DFT results

When rutile tin dioxide in No. 136 is calculated with LDA, the computed min. direct gap is 1.149 eV. As measured, SnO2 (P42/mnm) has a band gap of 3.5 eV (rutile). We ran GGA-PBEsol on B4 magnesium oxide (+3% biaxial strain in the (11-20) plane, other dimensions held) and found that its static dielectric constant κ is 6.5. In the lab, unstrained MgO (Fm-3m) shows a static permittivity of 9.8 (bulk). We ran GGA-PBEsol on t-zirconia (-2.4% biaxial strain in the (001) plane, other dimensions held) and found that its strain energy per atom is 26.07 meV atom⁻¹ and its average in-plane normal stress (+ tensile, − compressive) is -15.95 GPa. We ran PET-MAD-S 1.6+D3(BJ) (machine-learned potential) on Zn2SSe in P-4m2 and found that its minimum optical phonon frequency ω_min at the Γ point (imaginary modes negative) is 83.12 1/cm. We ran GLLB-SC on CdHg5Te6 in No. 5 (+1% biaxial strain in the (001) plane) and found that its CBM effective mass is 0.32 m0. When silica (SiO2) in No. 70 (+2.4% uniaxial strain along [001]) is calculated with GGA-PBEsol, the CBM effective mass is 0.52 m0. As measured, SiO2 (amorphous) has an electron mass of 0.5 m_e (film, tunnelling effective mass, thermally grown thin oxide, Fowler-Nordheim tunnelling). When In2GaAlO6 in R3 (on the lattice of Sc2GaAlO6) is calculated with GGA-PBEsol, the CBM effective mass is 0.25 m0. When a freestanding sheet of In2SeS is calculated with GGA-PBE, the cell length a is 3.988 Å, the mean distance to the closest neighbouring atom is 2.611 Å, the height difference Δz between the highest and lowest atoms is 5.274 Å, the distance from sulfur to the closest atom in its first coordination shell is 2.567 Å and the longest S bond length in the first coordination shell is 2.567 Å. When YSc2N3 in No. 164 is calculated with GGA-PBE, the bulk modulus is 181 GPa. When In2NSb in No. 115 is calculated with LDA (remark: doubtful), the electronic DOS in a window of about ±0.2 eV centered on the Fermi energy is 0.378 states/eV per atom. When monoclinic potassium hexachlorotellurate is calculated with LDA, the hole effective mass mh* harmonically averaged over directions is 1.905 m0. When B2 AgCd is calculated with LDA, the cell volume per atom is 17.3 Å^3/atom. As measured, it has a volume of 18.46 Å³/atom (diffraction). When W2Mo2Se3Te5 in No. 156 (+2% uniaxial strain along [0001]) is calculated with LDA, the computed min. direct gap is 0.450 eV. We ran PET-OMAD-S (machine-learned potential) on PdPtGeSi in No. 6 (-2% biaxial strain in the (001) plane) and found that its cell volume per atom is 15.1 Å^3/atom. When Ti2SiGe in Pmmm is calculated with PET-MAD-S 1.6 (machine-learned potential), the minimum optical phonon frequency ω_min at the Γ point (imaginary modes negative) is 98.55 1/cm. When SnSiC2 in No. 160 is calculated with PET-MAD-S 1.6+D3(BJ) (machine-learned potential), the shear modulus (VRH average) is 120.5 GPa, the E_Hill is 294.2 GPa, the c11 is 350.2 GPa, the c12 is 93.62 GPa, the c13 is 66.63 GPa and the c33 is 428.6 GPa. We ran GGA-PBE on HfZrO4 in P21/m and found that its formation enthalpy is -3.42 eV/atom. We ran SevenNet-0+D3(BJ) (machine-learned potential) on MgZnSe2 in No. 31 (remark: without LO-TO splitting) and found that its highest phonon wavenumber at q = 0 (without LO–TO splitting) is 282 1/cm. When NaAg2PS4 in No. 112 is calculated with GGA-PBE, the CBM effective mass is 0.26 m0. When a freestanding sheet of vanadium(III) oxychloride (VOCl) (-2% biaxial strain in its plane) is calculated with r²SCAN, the electron affinity is 5.55 eV. We ran GGA-PBEsol on TiOHCl in No. 25 (-0.8% biaxial strain in the (001) plane) and found that its electronic DOS in a window of about ±0.2 eV centered on the Fermi energy is 0.413 states/eV per atom, its mean magnitude of the group velocity on the Fermi surface is 2.255 10⁵ m/s, its spin polarisation near the Fermi level is -1.03 %, its largest local spin magnetic moment μ_spin is 0.719 μB, its strain energy per atom is 0.914 meV atom⁻¹ and its average in-plane normal stress (+ tensile, − compressive) is -1.476 GPa. We ran HSE06+D3(BJ) on SnOS in No. 129 and found that its computed electronic band gap is 0.00 eV. When TiAgCoAl in No. 99 is calculated with rSCAN (remark: doubtful: it includes the strain energy of another functional's geometry), the formation enthalpy is -0.26 eV/atom. We ran PET-OMat-S (machine-learned potential) on NiAs-type CuSn and found that its shear modulus (VRH average) is 27.68 GPa, its E_Hill is 72.87 GPa, its c11 is 100.1 GPa, its c12 is 56.04 GPa, its c13 is 48.54 GPa and its c33 is 90.30 GPa.